{"formula": "Bi₃O₄I", "sg": "P4/mmm", "xc": "r2SCAN+D4", "E_f [eV atom⁻¹]": -1.3}
{"formula": "HgAsOSe", "sg": "C2", "xc": "DFT-PBEsol", "remark": "without LO-TO splitting", "highest Γ-point phonon frequency [cm-1]": 629}
{"formula": "MgPbO₂", "sg": "Pnma", "case": "external pressure of 8 GPa", "xc": "DFT (r2SCAN)", "computed min. direct gap [eV]": 2.397}
{"formula": "Zn₂CdTe₃", "sg": "Cc", "case": "(001) in-plane biaxial strain of -1.5%", "xc": "DFT (LDA)", "E_strained − E_unstrained [meV atom⁻¹]": 4.011, "mean in-plane stress σ∥ (positive = tensile) [GPa]": -1.480}
{"formula": "Zn₂Ca₃Ba", "sg": "P4mm", "xc": "DFT (r2SCAN)", "remark": "without LO-TO splitting", "highest Γ-point phonon frequency [cm-1]": 170}
{"formula": "Ga3Al5As8", "sg": "P3m1", "xc": "PET-MAD-S 1.6 (machine-learned potential)", "mean atomic volume [Å^3/atom]": 23}
{"formula": "MgThI4Br2", "sg": "C2/m", "xc": "HSE06+D3(BJ)", "mean atomic volume [Å^3/atom]": 38}
{"formula": "Cd2Pd3Si", "sg": "R-3m", "xc": "r2SCAN+rVV10", "mean density of states in a window of roughly ±0.4 eV centred on EF [states/eV per atom]": 0.271}
{"formula": "half-Heusler NbIrGe", "sg": "F-43m", "case": "+1.5% uniaxial strain along [111]", "xc": "DFT-PBEsol", "mean atomic volume [Å^3/atom]": 18, "experimental value": "unstrained NbIrGe (Pnma): volume 15.52 Å³/atom (diffraction)"}
{"formula": "PtIr₅", "sg": "Cmmm", "xc": "DFT (r2SCAN)", "remark": "without LO-TO splitting", "highest Γ-point phonon frequency [cm-1]": 196}
{"formula": "Sn₂TiMg₅", "sg": "C222", "xc": "hybrid DFT (HSE06)", "E_f [eV atom⁻¹]": -0.1}
{"formula": "SnCl₂", "sg": "C2/m", "case": "(100) in-plane biaxial strain of -1.2%", "xc": "DD-RSH-CAM", "computed min. direct gap [eV]": 3.745, "experimental value": "unstrained SnCl2 (Pnma): band gap 3.9 eV"}
{"formula": "B3N2P", "sg": "I-4m2", "case": "at 20 GPa", "xc": "DFT (r2SCAN)", "(V − V0)/V0 [%]": -6.238}
{"formula": "TiHfN₂S", "sg": "I4mm", "case": "(001) in-plane biaxial strain of -0.5%", "xc": "LC-ωPBE+SOC", "remark": "without LO-TO splitting", "highest Γ-point phonon frequency [cm-1]": 718}
{"formula": "CuSrGe₃", "sg": "I4mm", "xc": "PET-OMat-S (machine-learned potential)", "E_f [eV atom⁻¹]": -0.3}
{"formula": "TiZr₃O₈", "sg": "P4̄3m", "case": "(001) in-plane biaxial strain of +0.8%", "xc": "DFT (r2SCAN)", "remark": "without LO-TO splitting", "highest Γ-point phonon frequency [cm-1]": 737}
{"formula": "L12 Ru₃Nb", "case": "-1% [001] uniaxial strain", "xc": "SCAN+rVV10", "mean density of states in a window of roughly ±0.2 eV centred on EF [states/eV per atom]": 0.989, "⟨vF⟩ [10⁵ m/s]": 5.255, "E_strained − E_unstrained [meV atom⁻¹]": 1.555, "uniaxial stress (tension positive) [GPa]": -3.387}
{"formula": "GaCuAu₄As", "sg": "P4/mmm", "xc": "r2SCAN-L", "E_f [eV atom⁻¹]": 0.1}
{"formula": "AlIn₂Sc₂N₅", "sg": "C2/m", "xc": "DFT-PBEsol", "lowest Γ-point phonon frequency excluding acoustic modes (imaginary reported as negative) [cm-1]": 112.0, "mean high-frequency relative permittivity": 8.726, "average lattice thermal conductivity at 300 K [W m⁻¹ K⁻¹]": 6.441, "orientation-averaged phonon thermal conductivity at 300 K for isotopically pure material [W m⁻¹ K⁻¹]": 6.443, "polarization-averaged long-wavelength refractive index": 2.954}
{"formula": "Ag₂Cu₃Sr", "sg": "P6/mmm", "xc": "DFT-PBEsol", "remark": "without LO-TO splitting", "highest Γ-point phonon frequency [cm-1]": 227}
{"formula": "NbGaSr₂O₆", "sg": "I4/m", "xc": "EV93", "remark": "doubtful", "direction-averaged hole mass mh (harmonic mean) [m0]": 1.530}
{"formula": "β-AgMgSb", "case": "(100) in-plane biaxial strain of +1.5%", "xc": "DFT-PBEsol", "mean density of states in a window of roughly ±0.2 eV centred on EF [states/eV per atom]": 0.147, "E_strained − E_unstrained [meV atom⁻¹]": 2.911, "mean in-plane stress σ∥ (positive = tensile) [GPa]": 1.474}
{"formula": "BiAu₄Ba₄Sb₃", "sg": "P4̄3m", "xc": "DFT-PBEsol", "remark": "without LO-TO splitting", "highest Γ-point phonon frequency [cm-1]": 126}
{"formula": "CuRuRhTa", "sg": "F4̄3m", "xc": "r2SCAN+rVV10", "mean atomic volume [Å^3/atom]": 14}
{"formula": "IrSrGe₂", "sg": "R3̄m", "case": "(0001) in-plane biaxial strain of +0.75%", "xc": "DFT (r2SCAN)", "lowest Γ-point phonon frequency excluding acoustic modes (imaginary reported as negative) [cm-1]": 57.29}
{"formula": "Ca3AuN", "sg": "Pm-3m", "case": "+2.4% uniaxial strain along [001], other dimensions held", "xc": "hybrid DFT (HSE06)", "mean density of states in a window of roughly ±0.2 eV centred on EF [states/eV per atom]": 0.449, "E_strained − E_unstrained [meV atom⁻¹]": 3.985, "uniaxial stress (tension positive) [GPa]": 2.291}
{"formula": "CdLiAgSiS₄", "sg": "I4̄", "xc": "DFT (r2SCAN)", "mean atomic volume [Å^3/atom]": 21}
{"formula": "Sn₇C", "sg": "Pmm2", "case": "-0.75% [001] uniaxial strain", "xc": "DFT (r2SCAN)", "lattice constant a [Å]": 4.356, "lattice constant b [Å]": 8.822, "cell parameter along the c axis [Å]": 6.146, "density [g/cm3]": 5.927, "avg. NN distance rNN [Å]": 2.528, "d_min(C–first shell) [Å]": 2.230}
{"formula": "In₂AgNaS₄", "sg": "I4̄", "xc": "DFT-PBEsol", "direction-averaged hole mass mh (harmonic mean) [m0]": 0.486, "Voigt–Reuss–Hill shear modulus [GPa]": 12.16, "Young's modulus (Voigt–Reuss–Hill average) [GPa]": 33.65, "C11 [GPa]": 60.75, "C12 [GPa]": 43.78}
{"formula": "SnScSbTe₄", "sg": "R3m", "case": "+1% [0001] uniaxial strain", "xc": "r2SCAN+rVV10", "computed min. direct gap [eV]": 0.552}
{"formula": "Hf₄CN", "sg": "Cmmm", "xc": "DFT-PBEsol", "Debye temperature from elastic constants [K]": 375.8}
{"formula": "Ni₂YbSi₂", "sg": "I4/mmm", "case": "(100) in-plane biaxial strain of -0.75%", "xc": "DFT (r2SCAN)", "mean atomic volume [Å^3/atom]": 15}